DFT results

Task: estimate the DFT-PBEsol result for Co2OS [I-42d] (remark: not the ground state; doubtful).
Answer: calculated bandgap 0.00 eV

Q: What does DFT-HSE06 give for AlRhRuTi [F-43m] (-1.2% biaxial strain in the (110) plane) (remark: doubtful)?
A: The calculated bandgap is 0.44 eV.

Task: estimate the DFT-HSE06 result for Ba2SiO2S2 [P21/m].
Answer: calculated bandgap 4.36 eV

Q: What does MN15-L give for Cr3Si-type Nb3Si (+0.8% uniaxial strain along [001])?
A: The calculated bandgap is 0.00 eV.
When unstrained Nb3Si (Pm-3n) is measured, the band gap is 0 eV (a metal, no gap).

Q: What does LAK give for La2ScTe [R-3m]?
A: The calculated bandgap is 0.00 eV.

Task: estimate the B3PW91 result for SnTi2HfS8 [P3m1] (at 1 GPa).
Answer: calculated bandgap 1.52 eV

Q: What does BEEF-vdW give for OsCl4 [Cmmm] (-1% biaxial strain in the (001) plane)?
A: The calculated bandgap is 0.71 eV.

Task: estimate the DFT-HSE06 result for ordered ZnTe0.25S0.25Se0.5 [Pm] (Pm order with 62% unlike pairs).
Answer: calculated bandgap 1.76 eV

Q: What does DFT (LDA) give for ZnGa2SnO6 [R3] (+3% uniaxial strain along [11-20])?
A: The calculated bandgap is 1.71 eV.

Task: estimate the DFT-r2SCAN result for CdHgZn3Se5 [Imm2] (+2% biaxial strain in the (001) plane).
Answer: calculated bandgap 0.94 eV

Task: estimate the B3LYP+SOC result for AlGa6PSb6 [Imm2] (-2% biaxial strain in the (001) plane).
Answer: calculated bandgap 1.04 eV

Q: What does rMGGAC give for NaLa2TlS4 [P2/m]?
A: The calculated bandgap is 2.05 eV.